Computed values

## magnesite (MgCO3) (R-3c), +2% biaxial strain in the (0001) plane
PET-MAD-S 1.6 (machine-learned potential) results
remark: without LO-TO splitting
maximum zone-center phonon frequency (no LO-TO splitting): 1423 cm-1
measured: unstrained MgCO3 (R-3c): highest zone-centre phonon = 1446 cm⁻¹ (single crystal, Raman)

## Ni3Cu3Sn2 (Pm, monoclinic)
PET-OMat-S (machine-learned potential) results
remark: without LO-TO splitting
maximum zone-center phonon frequency (no LO-TO splitting): 233 cm-1

## Sb2Te3 (R-3m), at 4 GPa
PBE+D3 results
remark: without LO-TO splitting
maximum zone-center phonon frequency (no LO-TO splitting): 170 cm-1
measured: Sb2Te3 (rhombohedral layered tetradymite type, R-3m) at ambient pressure: highest zone-centre phonon = 165.3 cm⁻¹ (single crystal, 300 K, Raman spectroscopy)

## Li2TaVO6 (R-3, rhombohedral), lattice parameters set to Li2TaAsO6 values
DFT (PBE) results
remark: without LO-TO splitting
maximum zone-center phonon frequency (no LO-TO splitting): 875 cm-1

## NiSi (Pmmn), -2.25% uniaxial strain along [100], other dimensions held
DFT (PBEsol) results
remark: without LO-TO splitting
maximum zone-center phonon frequency (no LO-TO splitting): 422 cm-1
measured: NiSi (Pnma): highest zone-centre phonon = 398 cm⁻¹ (film, Raman scattering at room temperature)

## Ti2NBr (P-6m2, hexagonal), +2% (0001) biaxial strain
PET-OMat-S (machine-learned potential) results
remark: without LO-TO splitting
maximum zone-center phonon frequency (no LO-TO splitting): 419 cm-1

## Co2RuCu (P-6m2, hexagonal)
MACE-MPA-0 (machine-learned potential) results
remark: without LO-TO splitting
maximum zone-center phonon frequency (no LO-TO splitting): 231 cm-1

## AuCs (Pm-3m, cubic)
DFT (PBE) results
remark: without LO-TO splitting
maximum zone-center phonon frequency (no LO-TO splitting): 46 cm-1

## RbBe2BO3F2 (R32)
DFT (PBE) results
remark: without LO-TO splitting
maximum zone-center phonon frequency (no LO-TO splitting): 1266 cm-1

## TiSnS4 (P-3m1, trigonal)
optB86b-vdW results
remark: without LO-TO splitting
maximum zone-center phonon frequency (no LO-TO splitting): 366 cm-1

## InGaPAs (P3m1), at 1 GPa
DFT (PBEsol) results
remark: without LO-TO splitting
maximum zone-center phonon frequency (no LO-TO splitting): 322 cm-1

## MgZrRuIn (F-43m, cubic)
SevenNet-l3i5 (machine-learned potential) results
remark: without LO-TO splitting
maximum zone-center phonon frequency (no LO-TO splitting): 233 cm-1